Calculated properties

According to GGA-PBE, rhombohedral LuGaAl2O6 [R3, No. 146] (+2.4% biaxial strain in (10-10), no Poisson relaxation) has an energy relative to the unstrained cell of 13.37 meV/atom and a mean in-plane stress, positive in tension of 8.505 GPa.

According to rev-vdW-DF2, trigonal SnSi2 [P3m1, No. 156] has a volume of 25.4 Å³ per atom.

According to GGA-PBEsol, trigonal Ba4AlGa3Si4H4 [P3m1, No. 156] (lattice parameters set to Sr4AlGa3Si4H4 values) has a lowest optical phonon at the zone centre (negative if imaginary) of 96.42 cm⁻¹.

According to GGA-PBEsol, trigonal CdGe2Te3 [P-3m1, No. 164] has a theoretical band gap of 0.00 eV.

At the PET-MAD-S 1.6 (machine-learned potential) level, MgZnSe2 [P63mc] (+2.4% biaxial strain in the (0001) plane) shows an energy relative to the unstrained cell of 8.523 meV/atom and a mean in-plane stress, positive in tension of 2.245 GPa.

Experiment gives SnO (tetragonal, P4/nmm) a density of 6.45 g/cm³ (298 K). At the GGA-PBEsol level, cubic SnO [Fm-3m, No. 225] shows a density of 6.992 g/cm³, a mean distance to the nearest neighbour of 2.520 Å, a lattice constant a of 5.039 Å and a mean distance from the Sn site to its 6 nearest neighbours of 2.520 Å.

According to r²SCAN, α-Ti (under uniaxial strain of +1% in the [1-100] direction) has a density of states within about 0.2 eV of the Fermi level of 0.913 states/eV per atom, an energy relative to the unstrained cell of 0.754 meV/atom and a uniaxial stress, positive in tension of 1.414 GPa.

According to GGA-PBE, orthorhombic GeSi3O8 [Immm, No. 71] (strained +2.25% in shear between [010] and [100]) has a theoretical smallest direct gap of 3.856 eV.

At the SevenNet-l3i5+D3(BJ) (machine-learned potential) level, orthorhombic SnTiO4 [Cmmm, No. 65] shows a formation energy of -2.38 eV per atom.

According to MACE-MPA-0 (machine-learned potential), cubic Nb6InSn [Pm-3, No. 200] has a lowest optical phonon at the zone centre (negative if imaginary) of 74.41 cm⁻¹.

According to DFT-LDA, ScPO4 [I-4] (remark: doubtful) has a hole mass (harmonic mean over directions) of 1.941 m_e.

According to GLLB-SC, AlNO4 [P3121] (+1.5% shear strain between [0001] and [1-100]) has a mean electron effective mass of 0.65 electron masses.

In experiments on unstrained TaNO (P21/c), the volume is 10.66 Å³/atom (diffraction). At the GGA-PBE level, β-TaNO (under uniaxial strain of +3% in the [100] direction) shows a volume of 11.1 Å³ per atom.

At the revPBE level, monoclinic Sn3GeSi2N8 [Pm, No. 6] ((001)-plane biaxial strain: -0.75%) shows a theoretical band gap of 1.12 eV.

According to MS2, monoclinic InAl3P2As2 [Pm, No. 6] ((001)-plane biaxial strain: +0.8%) has a hole mass (harmonic mean over directions) of 0.254 m_e.

At the GGA-PBEsol level, TiW2CN2 [Amm2] shows a theoretical band gap of 0.00 eV.

At the GGA-PBE level, orthorhombic ErTi2Fe3Ge3 [Ima2, No. 46] shows a lattice constant a of 7.246 Å, a lattice constant b of 11.26 Å and a lattice constant c of 6.588 Å.

At the GGA-PBEsol level, Ruddlesden-Popper Sr2TiO4 shows a shear modulus (Hill average) of 80.10 GPa, a Young's modulus (Hill average) of 201.3 GPa, an elastic constant C11 of 263.6 GPa, an elastic constant C12 of 67.05 GPa and an elastic constant C13 of 82.64 GPa.

At the PET-OMat-S (machine-learned potential) level, B2 NiAl [Pm-3m, No. 221] (under uniaxial strain of -1.6% in the [001] direction) shows an energy relative to the unstrained cell of 0.923 meV/atom and a uniaxial stress, positive in tension of -1.638 GPa.

According to GGA-PBE, triclinic CsSrCl3 [P1, No. 1] has a volume of 37.3 Å³ per atom.

According to PET-OMat-S (machine-learned potential), monoclinic ZnCd3S4 [Cm, No. 8] has a volume of 24.6 Å³ per atom.

At the GGA-PBEsol level, monoclinic In2GaPAs2 [Cm, No. 8] ((001)-plane biaxial strain: -1%) shows an energy relative to the unstrained cell of 1.727 meV/atom and a mean in-plane stress, positive in tension of -1.105 GPa.

According to PET-MAD-S 1.6 (machine-learned potential), cubic ZrAl2 [Fd-3m, No. 227] has a volume of 17.4 Å³ per atom.

At the GGA-PBEsol level, rhombohedral SrGeSe3 [R32, No. 155] (remark: doubtful: it includes the strain energy of another functional's geometry) shows a formation energy of -0.67 eV per atom.